HISS predicts that Al$_{2}$N$_{3}$OTa [Immm] (remark: without LO-TO splitting) has a maximum zone-center phonon frequency (no LO-TO splitting) of 1091 cm⁻¹.

AM05 gives Co$_{3}$Ge$_{2}$SiTi$_{3}$ [P$\bar{6}$2m] (uniaxial strain ∥ [11$\bar{2}$0]: -3%) a DOS within ~0.2 eV of E$_{F}$ of 0.742 states/eV per atom and a highest spin magnetic moment among all atomic sites of 0.001 Bohr magnetons.

rVV10 predicts that C$_{20}$H$_{20}$F$_{6}$O$_{4}$PS$_{12}$ [P$\bar{1}$] (pressure: 1.5 GPa) has an atomic volume of 11 Å³/atom. In the lab, C20H20F6O4PS12 (P-1) at ambient pressure shows a volume of 12.20 Å³/atom (293 K, diffraction).

r²SCAN predicts that Ta4Pt5Pd [P4/mmm] has an atomic volume of 16 Å³/atom.

DFT-LDA predicts that S$_{8}$Ta$_{2}$TiV [P2/m] has a magnetization M of 0.1 μB/atom.

rVV10 gives C$_{8}$H$_{6}$N$_{2}$O$_{2}$Te$_{4}$ [P$\bar{1}$] a DOS within ~0.4 eV of E$_{F}$ of 0.104 states/eV per atom.

PBEsol+U+D4 predicts that SSeZn$_{2}$ [P$\bar{4}$m2] has an electron effective mass of 0.13 m0.

r2SCAN+rVV10 gives CdCu$_{3}$O$_{6}$Sn$_{2}$ [P4mm] (remark: doubtful: a missing or small moment may come from starting with too little spin, or none) a DOS within ~0.4 eV of E$_{F}$ of 0.249 states/eV per atom.

r²SCAN predicts that AgHgKS$_{2}$ [C2/m] has a calculated bandgap of 0.6 eV.

LDA+SOC gives W3TaSe8 [P-6m2] a DOS within ~0.4 eV of E$_{F}$ of 0.223 states/eV per atom.

GGA-PBEsol gives CeCuCd [P-62m] (remark: doubtful) a magnetization M of 0.0 μB/atom.

SevenNet-l3i5+D3(BJ) (machine-learned potential) gives Sn3GeO8 [C222] a formation enthalpy of -1.6 eV atom⁻¹.

GGA-PBEsol gives K$_{2}$S$_{7}$SeSn$_{4}$ [P1] (+2% biaxial strain parallel to (010)) an E(ε) − E(0) of 2.580 meV/atom and an average in-plane stress (σ$_{xx}$ + σ$_{yy}$)/2 (tensile > 0) of 0.826 GPa.

HSEsol+SOC gives Nb2TiSiC4 [P3m1] a calculated bandgap of 0.0 eV.

GGA-PBEsol gives AgGdGe [P6$_{3}$/mmc] a DOS within ~0.2 eV of E$_{F}$ of 0.256 states/eV per atom, a spin polarisation in the vicinity of the Fermi level of 28.73 % and a highest spin magnetic moment among all atomic sites of 6.801 Bohr magnetons.

GW (G0W0@HSE06) predicts that BInN$_{2}$ [P3m1] has a calculated bandgap of 2.1 eV.

HSE predicts that CaBi2TiO6 [R3] (at 4 GPa) has a calculated bandgap of 4.1 eV.

LAK gives KSbSr [P4/nmm] (remark: doubtful) a hole effective mass (harmonic mean over directions) of 1.534 m0.

HSE06+D3 gives CAsF5N2OS2 [P21/c] an atomic volume of 15 Å³/atom. In experiments on it, the volume is 14.87 Å³/atom (diffraction).

MACE-MPA-0 (machine-learned potential) predicts that AlAs$_{2}$Ga$_{3}$P$_{2}$ [R3m] has an atomic volume of 22 Å³/atom.

GGA-PBEsol gives IrNiCu9Al [P3m1] a theoretical density of 9.954 g/cm³, an avg. NN distance r$_{NN}$ of 2.444 Å, a cell length a of 4.050 Å, a lattice constant c of 9.979 Å and an average Ir-site bond length (14 nearest neighbors) of 2.659 Å.

GGA-PBEsol predicts that BaBr$_{6}$LaNa [P3] (+0.5% biaxial strain parallel to (0001)) has an E(ε) − E(0) of 0.159 meV/atom and an average in-plane stress (σ$_{xx}$ + σ$_{yy}$)/2 (tensile > 0) of 0.190 GPa.

vdW-DF2 predicts that Co2Ni [Pnma] has a DOS within ~0.4 eV of E$_{F}$ of 1.173 states/eV per atom, a spin polarisation in the vicinity of the Fermi level of -57.78 % and a highest spin magnetic moment among all atomic sites of 1.604 Bohr magnetons.

PET-OMat-S (machine-learned potential) predicts that MoO$_{8}$Tl$_{2}$W [Cmmm] has an atomic volume of 14 Å³/atom.